First-principles data

Q: What does HISS give for rhombohedral Bi2Te3 (space group R-3m) (-3.6% uniaxial strain along [1-100])?
A: The calculated bandgap is 0.9 eV.
In the lab, unstrained Bi2Te3 (R-3m) shows a band gap of 0.15 eV (300 K).

Q: What does DFT-PBEsol give for Ba4SbICl4 (space group Cm)?
A: The elastic Debye temperature θD is 146.1 K.

Task: estimate the SCAN+rVV10 result for Ir2RhAl3 (space group No. 65) (-2% biaxial strain in the (001) plane).
Answer: volume 13 A^3/atom

Task: estimate the DFT-PBEsol result for HfRuPdGa (space group No. 119).
Answer: volume 15 A^3/atom

Task: estimate the DFT-r2SCAN result for Al2SiS (space group I-42d).
Answer: heat of formation -0.4 eV/atom

Q: What does SCAN+rVV10 give for SnGe2Pb5 (space group No. 160)?
A: The electronic DOS in a window of about ±0.2 eV centered on the Fermi energy is 0.227 states/eV per atom.

Q: What does HSE06+D3(BJ) give for AsP (space group P-3m1) (at 4 GPa) (remark: doubtful: the k-mesh, or the interpolation on it, may be too coarse)?
A: The electronic DOS in a window of about ±0.2 eV centered on the Fermi energy is 0.129 states/eV per atom.

Task: estimate the PET-MAD-S 1.6 (machine-learned potential) result for Ba2Cd2Au4ZnCu (space group No. 21) (on the lattice of Ba2Cd2Au4ZnAg) (remark: without LO-TO splitting).
Answer: highest phonon wavenumber at q = 0 (without LO–TO splitting) 137 cm⁻¹

Q: What does TM give for Ga2C (space group No. 194)?
A: The calculated bandgap is 0.0 eV.

Q: What does PET-OMat-S (machine-learned potential) give for Mo3WN4 (space group No. 187) (remark: without LO-TO splitting)?
A: The highest phonon wavenumber at q = 0 (without LO–TO splitting) is 602 cm⁻¹.

Task: estimate the SevenNet-l3i5 (machine-learned potential) result for Fe2PtPd (space group P4/mmm) (+0.8% biaxial strain in the (001) plane) (remark: without LO-TO splitting).
Answer: highest phonon wavenumber at q = 0 (without LO–TO splitting) 205 cm⁻¹

Task: estimate the DFT-HSE06 result for SrMgTe2 (space group No. 166).
Answer: heat of formation -1.4 eV/atom

Task: estimate the AM05 result for RbBrF2 (space group P63/mmc) (remark: without LO-TO splitting).
Answer: highest phonon wavenumber at q = 0 (without LO–TO splitting) 511 cm⁻¹

Task: estimate the r2SCAN0 result for B20 RuGe (remark: doubtful).
Answer: calculated lowest direct band-gap energy E_dir 1.470 eV
Experiment gives it a band gap of 0.15 eV (B20 cubic, ceramic, electrical resistivity).

Q: What does MGGAC give for KNa3C4N4 (space group Pm) (remark: doubtful)?
A: The electron band mass is 1.88 m_0.

Task: estimate the DFT-r2SCAN result for La2GaAl2Ge (space group No. 187) (+0.5% biaxial strain in the (0001) plane).
Answer: wavenumber of the lowest-lying optical phonon at the Brillouin zone centre (negative if imaginary) 44.22 cm⁻¹

Task: estimate the DFT-r2SCAN result for Ga2Te5 (digallium pentatelluride) (space group No. 87).
Answer: heat of formation -0.3 eV/atom

Task: estimate the SOGGA result for InGa4AlSb6 (space group P3m1) (-4.5% uniaxial strain along [11-20], other dimensions held).
Answer: wavenumber of the lowest-lying optical phonon at the Brillouin zone centre (negative if imaginary) 22.73 cm⁻¹

Task: estimate the DFT-PBEsol result for BeCdZn2Se4 (space group No. 160) (on the lattice of BeCdZn2S4).
Answer: calculated lowest direct band-gap energy E_dir 1.404 eV

Q: What does DFT-PBEsol give for BaPdInGa (space group No. 160)?
A: The calculated bandgap is 0.0 eV.

Task: estimate the DFT-r2SCAN result for Ag2TeI4 (space group No. 87).
Answer: heat of formation -0.3 eV/atom

Task: estimate the HISS result for CsNa2ScCl6 (space group No. 146).
Answer: single-crystal elastic constant C33 27.97 GPa, single-crystal elastic constant C44 6.21 GPa, νH 0.313, longitudinal sound velocity vl (polycrystalline) 3.087 km/s, polycrystalline transverse sound velocity 1.611 km/s and elastic Debye temperature θD 175.2 K

Task: estimate the DFT-PBEsol result for NiPt3Au4 (space group No. 166).
Answer: volume 15 A^3/atom

Q: What does PET-OMAD-S (machine-learned potential) give for zinc-blende ZnO?
A: The Voigt–Reuss–Hill shear modulus is 38.53 GPa, the polycrystalline Young's modulus (Hill) is 106.1 GPa, the single-crystal elastic constant C11 is 169.4 GPa, the single-crystal elastic constant C12 is 129.8 GPa, the single-crystal elastic constant C44 is 59.95 GPa and the νH is 0.376.
Experiment gives ZnO (P63mc) a shear modulus of 45.5 GPa (298 K, isotropic average from single-crystal elastic constants), a Young's modulus of 127 GPa (ceramic, 298 K, extrapolated to zero porosity) and a Poisson's ratio of 0.34.